Calculated properties

Crystal & Space group & System & Functional & Remark & Result & measured \\
\hline
GeSi4C5 & Cm, #8 & at 8 GPa & GGA-PBE & - & lattice parameter a 10.27 Å; unit cell dimension b 3.097 Å; c-axis length 7.585 Å; density 3.877 g cm⁻³; average nearest-neighbor distance 1.881 Å; minimum first-shell coordination distance d_min of Si 1.865 Å & - \\
anatase-type SnO2 & I41/amd & - & WC & - & computed E_gap 1.50 eV & SnO2 (rutile, P42/mnm): band gap = 3.5 eV \\
CsCl-type MnHg & - & under biaxial strain of -1.5% in the (111) plane & MACE-MPA-0 (machine-learned potential) & - & cell volume per atom 17.9 Å³/atom & unstrained MnHg (Pm-3m): volume = 18.38 Å³/atom (diffraction) \\
half-Heusler TaFeSb & F-43m, #216 & - & PBE+U & - & C44 72.19 GPa; Poisson's ratio from the Hill-averaged bulk and shear moduli 0.286; polycrystalline P-wave velocity 5.068 km/s; polycrystalline transverse sound velocity 2.773 km/s; θ_D from the mean sound velocity 355.9 K & - \\
corundum-type In2O3 & - & - & GGA-PBEsol & - & lattice parameter a 5.518 Å; c-axis length 14.55 Å; density 7.210 g cm⁻³; average nearest-neighbor distance 2.133 Å; minimum first-shell coordination distance d_min of O 2.133 Å; maximum first-shell bond length around oxygen 2.260 Å & a = 5.487, c = 14.51 Å (diffraction), density = 7.31 g/cm³ (rhombohedral) \\
LiCuB2C2 & Imm2, #44 & [001] axis strained by +1.6%, remaining dimensions unchanged & GGA-PBEsol & - & E(ε) − E(0) 3.264 meV atom⁻¹; uniaxial stress (tension positive) 8.364 GPa & - \\
Y2GeSiO7 & Cm, #8 & [001] axis strained uniaxially by +3% & r²SCAN & - & E(ε) − E(0) 4.290 meV atom⁻¹; uniaxial stress (tension positive) 3.587 GPa & - \\
PbHfS3 & Pnma, #62 & - & GLLB-SC & - & computed E_g^dir 2.616 eV & - \\
Mg3FeF8 & Cmmm, #65 & - & PBEsol+U & - & m_e* 0.52 m0 & - \\
HfTiNbVN4 & P2/m, #10 & - & PET-OMat-S (machine-learned potential) & - & shear modulus (VRH average) 134.4 GPa; E_Hill 343.4 GPa; Poisson's ratio from the Hill-averaged bulk and shear moduli 0.277; polycrystalline P-wave velocity 7.175 km/s; polycrystalline transverse sound velocity 3.983 km/s; θ_D from the mean sound velocity 604.3 K & - \\
Ta2Nb2CN3 & I4/mmm & at 2.5 GPa & GGA-PBEsol & - & near-Fermi-level density of states (DOS, window half-width ≈ 0.2 eV) 0.442 states/eV per atom & - \\
AsSb3Se3Te3 & Cm, #8 & at 4 GPa & PBE+D3(BJ) & - & maximum first-shell bond length around arsenic 2.681 Å; relative volume change -9.957 % & - \\
InAl4P5 & R3m, #160 & [0001] axis strained uniaxially by -1% & GGA-PBE & without LO-TO splitting & highest Γ-point phonon frequency 463 cm⁻¹ & - \\
CoCuAl3 & P3m1 & - & GGA-PBEsol & - & cell volume per atom 13.8 Å³/atom & - \\
GdRuB4 & Pbam, #55 & - & PBE+U & - & maximum local spin moment 6.860 μ_B & - \\
SrFe9Si5 & P63/mmc, #194 & - & GGA-PBE & - & E_form -0.29 eV per atom & - \\
TaW2N3 & R32, #155 & in the unit cell of TaNb2N3 & r²SCAN & - & near-Fermi-level density of states (DOS, window half-width ≈ 0.2 eV) 0.477 states/eV per atom & - \\
Cd4Te3Se & P-43m, #215 & under biaxial strain of -1.5% in the (111) plane & Stillinger-Weber (force field) & - & cell volume per atom 31.7 Å³/atom & - \\
Ga2CuIn & P4/mmm, #123 & - & vdW-DF-C09 & - & cell volume per atom 17.9 Å³/atom & - \\
TiAsCl & P3m1, #156 & +3% (0001) biaxial strain, out-of-plane dimension fixed & LDA & - & computed E_g^dir 0.919 eV & - \\
TaNb2WC2 & P3m1, #156 & P3m1 site ordering, fraction of unlike pairs = 40% & optB86b-vdW & - & computed E_gap 0.00 eV & - \\
alpha-Ga2O3 & R-3c & - & GGA-PBEsol & - & m_e* 0.23 m0 & Ga2O3 (alpha (corundum, rhombohedral), R-3c): electron mass = 0.297 m_e (film, in the basal plane, infrared ellipsometry) \\
ScGaAl2O6 & R3 & - & LDA & - & m_e* 0.49 m0 & - \\
CoTa2O6 & C2/m, #12 & -2.4% (001) biaxial strain, out-of-plane dimension fixed & GGA-PBEsol & - & average nearest-neighbor distance 1.870 Å; minimum first-shell coordination distance d_min of Ta 1.826 Å; maximum first-shell bond length around tantalum 2.284 Å & - \\
hexagonal La2O3 & P-3m1 & -0.8% biaxial strain in the (0001) plane & GGA-PBEsol & doubtful & m_e* 1.33 m0 & - \\
CsV4O8 & Cm & - & PBE+U & - & maximum local spin moment 1.860 μ_B & - \\
Mg2Cd4Se3Te3 & P3m1, #156 & at 3 GPa & GGA-PBEsol & - & cell volume per atom 28.9 Å³/atom & - \\
HfVN2 & P-6m2 & +2.4% biaxial strain in the (0001) plane, other dimensions held & r²SCAN & - & near-Fermi-level density of states (DOS, window half-width ≈ 0.2 eV) 0.551 states/eV per atom; avg. Fermi velocity v_F 2.981 10⁵ m/s; E(ε) − E(0) 22.94 meV atom⁻¹; mean in-plane normal stress in the tension-positive convention 14.73 GPa & - \\
CdZnS2 & P3m1, #156 & - & GGA-PBEsol & - & static dielectric constant κ 9.4 & - \\
W3MoTe8 & P-6m2 & - & HSE06@PBE & - & computed E_g^dir 1.438 eV & - \\
B2 PtTi & - & - & GGA-PBEsol & doubtful & near-Fermi-level density of states (DOS, window half-width ≈ 0.2 eV) 1.396 states/eV per atom & - \\
Ga3AlO6 & R3, #146 & - & r²SCAN & - & E_form -2.37 eV per atom & - \\